{"formula": "hexagonal HfZnN2", "sg": "P63mc, no. 186", "xc": "HSE06", "calculated lowest direct bandgap [eV]": 3.82}
{"formula": "antiperovskite InSc3B", "experimental value": "volume = 18.96 Å³/atom (diffraction)", "xc": "PBE", "V/N [Å^3/atom]": 21}
{"formula": "monoclinic OsUNaO6", "sg": "P21, no. 4", "xc": "r2SCAN+U", "total magnetic moment per atom [Bohr magnetons per atom]": 0.0}
{"formula": "orthorhombic Ta4FeTe4", "sg": "Ibam, no. 72", "xc": "r2SCAN+rVV10", "crystal density [g cm⁻³]": 9.09, "E_compound − E_competing phases [meV per atom]": -49, "cohesive energy [eV/atom]": 5.75, "D(EF) [per eV per atom]": 0.25}
{"formula": "Ba3Cu2S2F4", "sg": "I4/mmm", "xc": "HSE06", "calculated Eg [eV]": 2.9}
{"formula": "orthorhombic Mn4Y2Ba2O11", "sg": "Cmmm, no. 65", "xc": "r2SCAN+U", "crystal density [g cm⁻³]": 6.02, "E_compound − E_competing phases [meV per atom]": 16}
{"formula": "tetragonal Bi2TlO6", "sg": "P42/mnm, no. 136", "xc": "r2SCAN", "formation energy from the elements [eV/atom]": -0.9}
{"formula": "tetragonal NaKO", "sg": "P4/nmm, no. 129", "xc": "r2SCANh", "calculated Eg [eV]": 3.8}
{"formula": "cubic Laves phase Ir2La", "xc": "PBE", "total magnetic moment per atom [Bohr magnetons per atom]": 0.0}
{"formula": "hexagonal Al2Sc", "sg": "P6/mmm, no. 191", "experimental value": "Al2Sc (Fd-3m): formation enthalpy = -141.6 kJ/mol (reaction calorimetry)", "xc": "r2SCAN", "formation energy from the elements [eV/atom]": -0.5}
{"formula": "γ-Li3PS4", "xc": "r2SCAN", "V/N [Å^3/atom]": 20}
{"formula": "cubic NbScRa2O6", "sg": "Fm-3m, no. 225", "xc": "r2SCAN", "V/N [Å^3/atom]": 14}
{"formula": "cubic Bi3Ba4", "sg": "I-43d, no. 220", "experimental value": "volume = 41.94 Å³/atom (diffraction)", "xc": "r2SCAN", "V/N [Å^3/atom]": 43}
{"formula": "orthorhombic CuTlTe4", "sg": "P212121, no. 19", "xc": "HSE06", "calculated lowest direct bandgap [eV]": 0.68}
{"formula": "Rb2SbBrCl4", "sg": "Cm", "xc": "HSE06", "calculated lowest direct bandgap [eV]": 4.30}
{"formula": "rhombohedral FeAg2IO6", "sg": "R-3, no. 148", "xc": "r2SCAN+rVV10", "V/N [Å^3/atom]": 11}
{"formula": "half-Heusler TiIrAs", "sg": "F-43m", "xc": "PBE", "formation energy from the elements [eV/atom]": -0.8}
{"formula": "tetragonal MgBaSbF", "sg": "P4/nmm, no. 129", "case": "start: HSE06", "xc": "G₀W₀@HSE06", "min. Eg^dir (G0W0, HSE06 start) [eV]": 2.32, "Eg^dir − Eg (HSE06+G0W0) [eV]": 0.00}
{"formula": "NaLiBe2N2", "sg": "C2221", "xc": "r2SCAN+rVV10", "total magnetic moment per atom [Bohr magnetons per atom]": 0.0}
{"formula": "tetragonal EuCaSi2P4", "sg": "I-4, no. 82", "xc": "r2SCAN+rVV10", "shear modulus G [GPa]": 20, "elastic modulus [GPa]": 53}
{"formula": "cubic PaRbS3", "sg": "Pm-3m, no. 221", "xc": "an optimally tuned hybrid with spin-orbit coupling", "calculated Eg [eV]": 2.1}
{"formula": "orthorhombic SnZrLu", "sg": "Pnma, no. 62", "xc": "r2SCAN", "bulk modulus K [GPa]": 82}
{"formula": "tetragonal SnZrLa4Sb4", "sg": "I4/m, no. 87", "xc": "r2SCAN", "bulk modulus K [GPa]": 59}
{"formula": "rhombohedral NaBe2BO3Cl2", "sg": "R32, no. 155", "xc": "r2SCAN+rVV10", "total magnetic moment per atom [Bohr magnetons per atom]": 0.0}
{"formula": "cubic TlFrGeBr6", "sg": "F-43m, no. 216", "xc": "HSEsol", "calculated Eg [eV]": 1.8}
{"formula": "monoclinic BAsO3", "sg": "P21/c, no. 14", "xc": "PBE", "crystal density [g cm⁻³]": 2.62, "cohesive energy [eV/atom]": 5.47}
{"formula": "triclinic Se3S3Cl6", "sg": "P1, no. 1", "xc": "r2SCAN+D4", "V/N [Å^3/atom]": 33}
{"formula": "hexagonal Mn5Ge3N", "sg": "P63/mcm, no. 193", "xc": "r2SCAN", "formation energy from the elements [eV/atom]": -0.2}
{"formula": "ZrBe2C2", "sg": "P-3m1", "xc": "r2SCAN+rVV10", "crystal density [g cm⁻³]": 4.72, "cohesive energy [eV/atom]": 6.36, "D(EF) [per eV per atom]": 0.061}
{"formula": "layered CrLiO2", "xc": "r2SCAN", "calculated lowest direct bandgap [eV]": 3.01}
{"formula": "tetragonal CaLiN", "sg": "P4/nmm, no. 129", "xc": "r2SCAN", "shear modulus G [GPa]": 48, "elastic modulus [GPa]": 122}
{"formula": "tetragonal BaCu2B2O6", "sg": "I4/mcm, no. 140", "xc": "HSE06", "calculated Eg [eV]": 3.8}